DFT results

compound, symmetry, system, theory, remark, result, experiment
tetragonal PbSnO3, P4/mbm, -, MACE-MPA-0 (machine-learned potential), -, volume 14.0 Å³ per atom, PbSnO3 (Fd-3m): volume 15.39 Å³/atom (diffraction)
tetragonal SrMnBi2, I-4m2, external pressure of 3 GPa, DFT-PBEsol, -, volumetric strain -6.640 %, -
triclinic InNbO4, P-1, -, r2SCAN+rVV10, doubtful: the cell isn't fully relaxed, ΔE relative to the P2/c configuration 56.28 meV per atom, -
MoPt4, I4/mmm, -, EAM (force field), -, Voigt–Reuss–Hill shear modulus 51.11 GPa; Hill Young's modulus EH 142.9 GPa; second-order elastic constant C11 316.3 GPa; second-order elastic constant C12 178.2 GPa; second-order elastic constant C13 211.2 GPa; second-order elastic constant C33 266.3 GPa, -
SrMg2Ag2, I4/mmm, -, DFT-r2SCAN, -, bulk modulus B 43 GPa, -
In2Al2SbAs3, Cmmm, -, DFT-r2SCAN, -, E_f -0.09 eV/atom, -
In3Al2P3As2, R3m, -1.2% biaxial strain in the (0001) plane, DFT-PBEsol, -, electron effective mass m* 0.07 m_0, -
In2PSb, P-4m2, at 1.5 GPa, r2SCAN+SOC, doubtful, electronic DOS in a window of about ±0.2 eV centered on the Fermi energy 0.363 states/eV per atom, -
tetragonal RbPbCl3, I4/mcm, -, r2SCAN+SOC, -, E_f -1.68 eV/atom, -
tetragonal LiAgCrO4, I-4, [001] axis strained uniaxially by +2.4%, WC, -, volume 14.4 Å³ per atom, -
orthorhombic HfZr2CoNi2Al3, Amm2, "biaxial ε∥ = -2%, (001) plane", DFT-HSE06, -, volume 15.3 Å³ per atom, -
trigonal Cd2SnO3, P-3m1, -, WC, -, electronic DOS in a window of about ±0.2 eV centered on the Fermi energy 0.136 states/eV per atom, -
cubic Ba2IrCuO6, Fm-3m, -, MS0, -, E_f -1.64 eV/atom, -
cubic MgNbOsAl, F-43m, -, DFT (LDA), doubtful: the gap is so narrow that the bands may be inverted, electron effective mass m* 0.29 m_0, -
rhombohedral La2Rh3Al, R-3m, -, DFT-HSE06, -, volume 19.1 Å³ per atom, -
tetragonal La2PtGa10, I4/mmm, -, DFT-r2SCAN, -, E_f -0.63 eV/atom, -
YZr4TiGe4, P4/m, -, DFT-r2SCAN, -, second-order elastic constant C33 183.0 GPa; second-order elastic constant C44 86.20 GPa; Poisson's ratio from the Hill-averaged bulk and shear moduli 0.242; polycrystalline longitudinal elastic wave velocity vl 5.670 km/s; shear sound speed (polycrystalline) 3.309 km/s; Debye temperature ΘD from the average sound velocity 404.9 K, -
tetragonal O, P4_2/mnm, external pressure of 4 GPa, r2SCAN+D3(BJ), -, optical absorption threshold at 10 per micron 6.077 eV; reflectance R at λ = 589 nm 4.349 %; real part of the complex refractive index at 589 nm 1.527; absorption index k at 589 nm 0.000; real part of the complex refractive index at 193 nm 2.052; absorption index k at 193 nm 0.574, O2 (solid) at ambient pressure: refractive index 1.25 (4 K)
rhombohedral Ga4AlN2As3, R3m, [1-100] axis strained uniaxially by +1%, SevenNet-l3i5 (machine-learned potential), -, volume 18.2 Å³ per atom, -
rhombohedral Ni2CuAl4, R-3m, -, DFT-PBEsol, -, electronic DOS in a window of about ±0.2 eV centered on the Fermi energy 0.346 states/eV per atom, -
Si7C, Pmm2, on the lattice of Ge7C, DFT-r2SCAN, -, ⟨dNN⟩ 2.223 Å; mean radius of the first coordination shell around the silicon site 2.364 Å, -
hexagonal Y3RuGa3Ge2, P-62m, -, optB88-vdW, -, volume 20.2 Å³ per atom, -
monoclinic Sc4GeSe3, P2/c, -, OFR2, -, electronic DOS in a window of about ±0.4 eV centered on the Fermi energy 0.446 states/eV per atom, -
ScTiNi, P-62m, -, PET-OMat-S (machine-learned potential), -, second-order elastic constant C44 55.48 GPa; Poisson's ratio from the Hill-averaged bulk and shear moduli 0.371; polycrystalline longitudinal elastic wave velocity vl 5.351 km/s; shear sound speed (polycrystalline) 2.421 km/s; Debye temperature ΘD from the average sound velocity 316.5 K, -